Computed values

Pd5Ni (P4/mmm, tetragonal) | vdW-DF-cx | net magnetic moment μ: 0.38 Bohr magnetons per atom
FeGaO3 (P63/mmc) | r²SCAN (remark: not the ground state) | net magnetic moment μ: 1.00 Bohr magnetons per atom [experiment: FeGaO3 (orthorhombic Pc2_1n, Pna21): saturation moment per atom = 0.09 μB (ceramic, 5 K, vibrating sample magnetometry)]
Rb4RuO4 (C2/m, monoclinic), strained +1.12% in shear between [100] and [010] | PBEsol | net magnetic moment μ: 0.22 Bohr magnetons per atom
AgCuAsO4 (I-4, tetragonal), strained +3% in shear between [100] and [001] | PBEsol | net magnetic moment μ: 0.13 Bohr magnetons per atom
V2TiWS8 (Pmm2, orthorhombic) | optB86b-vdW | net magnetic moment μ: 0.11 Bohr magnetons per atom
Fe9Ge (C2/m, monoclinic), at 5 GPa | r²SCAN | net magnetic moment μ: 2.26 Bohr magnetons per atom
Co3N (P6322), +1.5% uniaxial strain along [0001], other dimensions held | HSE06 (remark: doubtful: the cell isn't fully relaxed) | net magnetic moment μ: 1.51 Bohr magnetons per atom
Mn4ZnSSeTe3 (Cm, monoclinic) | PBEsol (remark: not the ground state) | net magnetic moment μ: 1.96 Bohr magnetons per atom
D019 Fe3Ga, ε_biax = -0.8% in the (10-10) plane | HSE06 | net magnetic moment μ: 2.17 Bohr magnetons per atom
D019 MoCo3 (P63/mmc, hexagonal) | LDA | net magnetic moment μ: 0.00 Bohr magnetons per atom
Na2Fe2OTe2 (I4/mmm, tetragonal), at the lattice parameters of Na2Fe2OSe2 | LDA | net magnetic moment μ: 0.89 Bohr magnetons per atom
VMoSe3Te (P3m1, trigonal) | HSE06 | net magnetic moment μ: 0.17 Bohr magnetons per atom
CaFeO3 (calcium ferrate(IV)) (Pm-3m, cubic), at the lattice parameters of BaFeO3 | v2-sregTM | net magnetic moment μ: 0.73 Bohr magnetons per atom
CuSiO3 (Pmma), +3% uniaxial strain along [010] | rev-vdW-DF2+U (remark: not the ground state) | net magnetic moment μ: 0.20 Bohr magnetons per atom
Mg3Mn2HgTe6 (P3m1, trigonal) | PBEsol (remark: not the ground state) | net magnetic moment μ: 0.83 Bohr magnetons per atom
CoPt2 (Immm) | r²SCAN | net magnetic moment μ: 0.92 Bohr magnetons per atom
IrClBr3 (Cc) | HSE06+D3(BJ) | net magnetic moment μ: 0.20 Bohr magnetons per atom
MnHgCl2 (C2/m, monoclinic) | TASK | net magnetic moment μ: 0.00 Bohr magnetons per atom
Ag2FeSnS4 (Fmm2, orthorhombic) | Hartree-Fock | net magnetic moment μ: 0.00 Bohr magnetons per atom
Ca2FeO3 (Immm, orthorhombic) | PBEsol (remark: not the ground state; doubtful: it relaxed to a cell whose proportions differ from the given one's by over 8%) | net magnetic moment μ: 0.00 Bohr magnetons per atom
Hf2TiAl (Fm-3m) | r²SCAN | net magnetic moment μ: 0.61 Bohr magnetons per atom
LaFe2 (Fd-3m) | PBEsol | net magnetic moment μ: 1.11 Bohr magnetons per atom
ZrVSe3Te (P3m1, trigonal) | mBEEF | net magnetic moment μ: 0.20 Bohr magnetons per atom
AgFeSe2 (I-42d), on the lattice of AgFeS2 | HISS | net magnetic moment μ: 0.00 Bohr magnetons per atom
MnGeN2 (manganese germanium nitride) (P63/mmc, hexagonal), at the lattice parameters of CoGeN2 | HSE06 | net magnetic moment μ: 0.75 Bohr magnetons per atom
BaCu3O4 (Cmmm, orthorhombic), ε_[001] = +4.5%, uniaxial | r²SCAN | net magnetic moment μ: 0.12 Bohr magnetons per atom
VPt2S6 (C2/m, monoclinic), at the lattice parameters of SnPt2S6 | r2SCAN+D3(BJ) | net magnetic moment μ: 0.12 Bohr magnetons per atom
Ba2FeO2F2 (I4/mmm), on the lattice of Sr2FeO2F2 | LDA+U | net magnetic moment μ: 0.57 Bohr magnetons per atom
MnRuZn4 (P4/mmm) | HSEsol (remark: doubtful: it relaxed to a cell whose proportions differ from the given one's by over 8%) | net magnetic moment μ: 0.77 Bohr magnetons per atom
MnCr2SnO6 (R3, rhombohedral) | PBEsol+SOC | net magnetic moment μ: 0.10 Bohr magnetons per atom
FeRuRhGe (F-43m, cubic) | PBEsol | net magnetic moment μ: 1.07 Bohr magnetons per atom
alpha-Sr2VO4, ε_biax = +3% in the (001) plane | LDA | net magnetic moment μ: 0.09 Bohr magnetons per atom